Computed values

## niobium molybdenum sulfide (NbMoS4) (Pmn21)
r²SCAN results
heat of formation: -0.8 eV per atom

## AlIn2GaP3As (P1)
PBE0@PBE results
calculated E_gap: 2.3 eV

## Si5C (I-4m2)
PBEsol results
mean atomic volume: 16 Å3/atom

## tantalum(IV) selenide (P63/mmc), free-standing 2D crystal, 1-layer slab
PBE results
calculated E_gap: 0.0 eV
experiment: bulk TaSe2 (P63/mmc): band gap 0 eV (a metal, no gap)

## Ag4Ga4S6TeSe (P1)
PBE results
a: 6.792 Å
b-axis length: 6.905 Å
c lattice constant: 8.335 Å

## (110) Cs2SnBr2I4 surface (Imm2), slab thickness = 6.6 Å
PBEsol results
E_surf: 0.1 J m⁻²

## Co2AgCu (P4mm), (110) surface, 5.7 Å film
PBE results
N(E) within ~0.2 eV of EF: 0.744 states/eV per atom
electron spin polarization in an energy window around EF: -47.60 %
maximum local spin moment: 1.882 μB

## Sn3S2Se3Te (Cm)
LDA results
remark: doubtful
N(E) within ~0.2 eV of EF: 0.121 states/eV per atom

## Ti3Mo3C2P4 (P-3m1), neutral interstitial Ti (Ti_i), relative to the pure elements, supercell of 48 atoms
LDA results
remark: doubtful: it includes the strain energy of another functional's geometry
formation enthalpy: 2.4 eV

## PdAg2 intermetallic (C2/m), (100) facet, slab thickness = 4.6 Å
EAM (force field) results
E_surf: 1.1 J m⁻²

## scandium indium oxide (ScInO3) (P63/mmc), neutral antisite Sc on the In sublattice (Sc_In), relative to the pure elements, supercell of 30 atoms
MACE-MPA-0 (machine-learned potential) results
formation enthalpy: -4.6 eV

## monoclinic GeAs (C2/m), sheet, 1 layer
HSE06@PBE results
calculated E_gap: 2.1 eV
experiment: bulk GeAs (monoclinic layered, C2/m): band gap 0.8 eV (single crystal, 77 K, scanning tunnelling spectroscopy)

## AlGaNP (R3m)
HSE06+D4 results
calculated energy separation between the highest filled and lowest empty states: 0.000 eV

## yttrium scandium nitride (Y2Sc3N5) (Immm), (010) facet, slab thickness = 7.0 Å
r²SCAN results
remark: doubtful: it includes the strain energy of another functional's geometry
E_surf: 1.2 J m⁻²

## GaAlN2 (P3m1), (11-20) surface, 6.3 Å film
PBE results
calculated E_gap: 2.2 eV

## CaMg4O5 (R-3m), P substituting for O (site 2 of 3), 6.67% P
LAK results
total magnetic moment per cell: 1 μB
maximum local spin moment: 0.330 μB

## LiZnPTe2Se2 (C2)
PBEsol results
mean atomic volume: 27 Å3/atom

## Hg2ZnTe3 (Imm2), (010) surface, 13.8 Å film
PBEsol results
conduction band minimum below the vacuum level: 4.5 eV

## FePdSi4 (R-3m), neutral Pd-on-Fe antisite, 24-atom cell
SCAN results
N(E) within ~0.4 eV of EF: 0.273 states/eV per atom

## iridium
r²SCAN results
mean atomic volume: 14 Å3/atom
experiment: volume 14.15 Å³/atom (diffraction)

## cadmium zinc selenide (Cd5ZnSe6) (R3), neutral missing Se atom (v_Se) (site 1 of 4), 24-atom supercell
r²SCAN results
remark: doubtful
calculated largest energy gap near the Fermi level: 1.482 eV

## Ni2Ag3 intermetallic (C2/m), (100) facet, slab thickness = 7.6 Å
revPBE results
magnetic moment: 0.1 μB/atom

## SrCa3Se4 (Pm-3m)
r²SCAN+D3(BJ) results
calculated E_gap: 2.5 eV

## (100) CrB-type scandium monosilicide surface, slab thickness = 7.9 Å
PBEsol results
E_surf: 2.1 J m⁻²